When ordered Sc$_{0.5}$Ga$_{0.5}$N [Cm, no. 8] is calculated with RPA@r2SCAN, the ΔH$_f$ is -1.13 eV/atom.

We ran r2SCAN+D3(BJ) on Sr$_6$PtAg [Amm2, no. 38] and found that its near-Fermi-level density of states (DOS, window half-width ≈ 0.2 eV) is 0.818 states/eV per atom.

When FeCo$_2$Ga [Fm$\bar{3}$m, no. 225] (-0.75% uniaxial strain along [111]) is calculated with SCAN+rVV10, the volume is 11.1 Å³/atom. Measurements on unstrained FeCo2Ga (Fm-3m) find a volume of 11.80 Å³/atom (diffraction).

When RbCoF6 [R-3m] is calculated with HSE06, the largest atomic spin magnetic moment is 1.713 μB.

We ran r2SCAN on HgAl2Te4 [P-42m] (remark: without LO-TO splitting) and found that its highest optical phonon frequency at Γ is 345 1/cm.

We ran r2SCAN on Ga2GeSe [I-42d] (at 8 GPa) (remark: without LO-TO splitting) and found that its highest optical phonon frequency at Γ is 331 1/cm.

We ran HSE06 on In3BP3Sb [Amm2] and found that its calculated lowest direct bandgap is 0.988 eV, its hole effective mass (harmonic mean over directions) is 0.154 m₀, its G$_H$ is 40.97 GPa, its VRH Young's modulus is 103.4 GPa, its Poisson's ratio (Hill) is 0.262 and its H$_V$ (empirical estimate) is 6.186 GPa.

We ran PBEsol on Si$_5$C [P$\bar{6}$m2, no. 187] (-1% uniaxial strain along [1-100]) (remark: without LO-TO splitting) and found that its highest optical phonon frequency at Γ is 719 1/cm.